Calculated properties

Within GGA-PBEsol, the (100) facet of tetragonal HfO$_3$Sr (5.7 Å thick layer) is found to have an avg. NN distance r$_{NN}$ of 2.076 Å, a film thickness t from the outermost nuclear positions of 4.689 Å and a minimum atomic pair distance r$_{min}$ of 1.915 Å.
Within GGA-PBE, Ge$_3$Si$_4$Sn$_3$ in Cm, monoclinic is found to have an atomic volume of 25.9 A^3/atom.
The (100) facet of Ag$_2$GeS$_3$ in Cmc2$_1$, orthorhombic (5.8 Å thick layer) was studied in PBEsol+D3(BJ), where its calculated energy gap equals 1.58 eV. When Ag2GeS3 (Cmc21) is measured, the optical gap is 2.04 eV (extrapolated as for an indirect gap, at an unstated temperature, by diffuse reflectance, on a polycrystalline sample).
In3GaSb4 in P-43m was studied in GGA-PBE (remark: doubtful), where its shear modulus (VRH average) equals 14.84 GPa, its Young's modulus E in the Hill approximation equals 39.42 GPa, its maximum zone-centre phonon frequency ω$_{max}$ of the modelled cell equals 176.4 cm^-1, its Poisson's ratio (Voigt–Reuss–Hill average) equals 0.329, its theoretical Vickers hardness (H$_v$, empirical model) equals 2.240 GPa and its longitudinal sound velocity v$_l$ (polycrystalline) equals 3.291 km s⁻¹.
Neutral interstitial copper in CGe$_7$ in P$\bar{4}$3m, cubic (periodic cell with 32 atoms) was studied in GGA-PBEsol, where its largest displacement magnitude among host-lattice atoms equals 0.214 Å.
Within HSE06@PBE, the (010) surface of In2AlPAs2 in Cm (6.3 Å film) is found to have a calculated energy gap of 1.21 eV.
Within AM05, a (111) film of Ni3Fe (about 8 Å thick) (remark: doubtful) is found to have a spin polarization near the Fermi level of -66.37 %.
The (0001) surface of alpha-quartz SiO2 in P3121 (12.9 Å film) was studied in SCAN, where its electron affinity χ equals 4.48 eV. Measurements on SiO2 (amorphous) find an electron affinity of 0.9 eV (300 K, approximate).
Within GGA-PBE, Al$_3$GaIn$_2$N$_6$ in Cm, monoclinic (remark: doubtful) is found to have a harmonic average of the effective mass of holes over crystal directions of 0.535 m_e.
MoO$_3$-II in P2$_1$/m, monoclinic was studied in rVV10, where its calculated energy gap equals 1.85 eV. Experimentally, MoO3 (orthorhombic alpha-MoO3, Pnma) has a band gap of 3.2 eV.
monoclinic InSe in C2/m, monoclinic was studied in HSE06@PBE, where its calculated energy gap equals 1.04 eV. Experimentally, InSe (layered bulk crystal, polytype not specified, R3m) has a band gap of 1.35 eV (optical transmission).
The (11$\bar{2}$0) facet of Sc$_2$Si$_3$Y$_2$ in P$\bar{6}$m2, hexagonal (9.4 Å thick layer) was studied in r²SCAN, where its density of electronic states g(E) within roughly 0.2 eV on either side of the Fermi level equals 0.659 states/eV per atom.
Within GGA-PBEsol, an antimony-on-tungsten substitution in a sheet of SeTeW (1 out of 12) is found to have a maximum local spin moment of 0.076 μ_B.
Within PBE+D3(BJ), Mo$_4$S$_3$Te$_5$ in Pm, monoclinic is found to have an E$_{form}$ of -0.42 eV per atom.
An antimony-on-germanium substitution in GeN$_4$Si$_2$ in Cc, monoclinic (1 out of 4) was studied in GGA-PBEsol (remark: doubtful), where its a equals 6.548 Å, its average distance from the impurity site to the 4 nearest atoms equals 2.065 Å and its relative change in volume per atom equals 3.591 %.
The (10$\bar{1}$0) facet of SSe$_2$Sn$_3$ in P$\bar{3}$m1, trigonal (3.6 Å thick layer) was studied in LAK, where its E$_{vac}$ − E$_{VBM}$ equals 4.37 eV.
IrSbTe in Pca2$_1$, orthorhombic was studied in HSE06@PBE, where its calculated energy gap equals 1.10 eV.
Within AM05, the (110) surface of LuScP2 in P4/mmm (5.4 Å film) (remark: doubtful: it includes the strain energy of another functional's geometry) is found to have a surface energy γ of 0.89 J m-2.
zinc-blende GaSb in F-43m was studied in DFT-LDA, where its atomic volume equals 27.8 A^3/atom.
A neutral O vacancy in α-SnO in P4/nmm (under +0.5% of biaxial strain in the (001) plane, 32-atom cell) was studied in r²SCAN, where its density of electronic states g(E) within roughly 0.4 eV on either side of the Fermi level equals 0.037 states/eV per atom.
Within HSEsol, InN$_2$Sc in P4/mmm, tetragonal is found to have a calculated energy gap of 1.60 eV.
Within PBE+D3(BJ), a two-dimensional crystal of beta-INZr (2-layer stack) is found to have an electron affinity χ of 4.36 eV.
Within r²SCAN, a thin film exposing the (100) face of PtTi (thickness: approx. 9 Å) is found to have a vacuum work function of 4.38 eV.
delafossite CoO$_2$Pt was studied in GGA-PBEsol, where its density of electronic states g(E) within roughly 0.4 eV on either side of the Fermi level equals 0.256 states/eV per atom.